Computed values

We ran WC on a HfSiTe(100) slab in P4/nmm, no. 129 (film 9.1 angstroms in thickness) and found that its work function is 4.3 eV.

We ran LDA on a Cu2Sb-type MnAlGe(100) slab in P4/nmm, no. 129 (film 9.6 angstroms in thickness) and found that its work function is 4.6 eV.

We ran RPBE on the (100) surface of TiNiSi2 in Pmn21 (7.6 Å film) and found that its work function is 4.2 eV.

When a two-dimensional crystal of W2Zr2S6TeSe is calculated with PBE (remark: doubtful), the work function is 5.5 eV.

When a (0001)-cut slab of Mn3Ir (thickness ≈ 8 Å) is calculated with LDA, the work function is 5.3 eV.

When a two-dimensional crystal of GeSSe in P3m1, no. 156 (2L) is calculated with LDA (remark: doubtful), the work function is 6.3 eV.

When a two-dimensional crystal of Cr3CoS4Br4 in Amm2, no. 38 (1-layer slab) is calculated with rev-vdW-DF2 (remark: doubtful), the work function is 6.0 eV.

We ran PBE on a hcp Ni(10-10) slab in P6_3/mmc, no. 194 (film 8.6 angstroms in thickness) and found that its work function is 5.0 eV. In the lab, Ni (phase not stated) shows a work function of 5.15 eV (clean surface in vacuum).

We ran r²SCAN on a B19 TiPt(100) slab in Pmma, no. 51 (film 11.6 angstroms in thickness) and found that its work function is 4.3 eV.

When a MgYRu(010) slab in Cmcm, no. 63 (film 9.1 angstroms in thickness) is calculated with PBE, the work function is 3.4 eV.

When an AgCu2(10-10) slab in P-3m1, no. 164 (film 9.3 angstroms in thickness) is calculated with PBEsol, the work function is 4.6 eV.

When a MnAu2(110) slab in I4/mmm, no. 139 (film 11.8 angstroms in thickness) is calculated with PBE, the work function is 4.5 eV.

When a two-dimensional crystal of 1T'-MoTe2 (1-layer slab) is calculated with PBE+D3(BJ), the work function is 4.4 eV. In experiments on MoTe2 (1T' (monoclinic), P21/m), the work function is 4.5 eV (film, UPS).

When a two-dimensional crystal of TiSnSe4 in C2/m, no. 12 (2L) is calculated with rev-vdW-DF2, the work function is 6.0 eV.

We ran PBEsol on the (001) surface of rock-salt TiN in Fm-3m (4.2 Å film) and found that its work function is 2.6 eV. Measurements on TiN (Fm-3m) find a work function of 4.5 eV (approximate value).

We ran LDA on a two-dimensional crystal of 2H-TaS2 in P6_3/mmc, no. 194 (1-layer slab) and found that its work function is 6.2 eV. As measured, TaS2 (P63/mmc) has a work function of 5.6 eV.

When a two-dimensional crystal of HfVTe4 in P2/m, no. 10 (2L) is calculated with LDA, the work function is 5.0 eV.

When a (110)-cut slab of TiFe (~8 Å thick, outermost Fe replaced by Co) is calculated with r²SCAN, the work function is 4.5 eV.

When a (11-20) film of Sb (about 11 Å thick, with Sn for the outermost Sb) is calculated with HSEsol (remark: doubtful: this k-mesh is coarse for a metal), the work function is 4.2 eV.

We ran PBEsol on an alpha-Ti2O3(0001) slab (film 9.3 angstroms in thickness) and found that its work function is 3.2 eV. Measurements on Ti2O3 (R-3c) find a work function of 3.9 eV (single crystal, (10-12) face, UHV cleaved).

When an AuCuSn2(11-20) slab in P-3m1, no. 164 (film 8.5 angstroms in thickness) is calculated with RPBE, the work function is 4.2 eV.

We ran PBE+D3(BJ) on a sheet of NaBiAsBr in R3m (2 layers) (remark: doubtful) and found that its work function is 3.4 eV.

We ran PBE on the (10-10) surface of Ta2NbN3 in P-62m (17.7 Å film) and found that its work function is 4.5 eV.

When a (010) film of TiRuO4 (about 13 Å thick ({110} on the underlying tetragonal axes), with Se for the outermost O) is calculated with r²SCAN (remark: doubtful), the work function is 5.3 eV.

When a FeNiB2(100) slab in Pmn2_1, no. 31 (film 6.1 angstroms in thickness) is calculated with r²SCAN (remark: doubtful), the work function is 5.1 eV.

When a Fe2VN3(11-20) slab in P3m1, no. 156 (film 6.0 angstroms in thickness) is calculated with PBE (remark: doubtful), the work function is 4.6 eV.

When a (111)-cut slab of ScIr3 (thickness ≈ 9 Å) is calculated with PBE, the work function is 4.5 eV.

When an ordered W0.5Mo0.5(001) slab in Imma, no. 74 (film 8.9 angstroms in thickness) is calculated with PBEsol, the work function is 4.8 eV.

We ran PBEsol on the (100) surface of Nb2VN3 in Pmn21 (4.4 Å film) and found that its work function is 3.6 eV.

We ran PBE on a sheet of Pt2S2SeTe in P3m1 (3 layers) (remark: doubtful) and found that its work function is 5.7 eV.

When a MnFeCo(100) slab in Fmm2, no. 42 (film 6.8 angstroms in thickness) is calculated with PBE, the work function is 3.5 eV.

When the (11-20) surface of WC-type MoN in P-6m2 (8.6 Å film) is calculated with PBE+rVV10L, the work function is 4.4 eV. In experiments on MoN (phase not stated), the work function is 5.33 eV (capacitor top electrode material).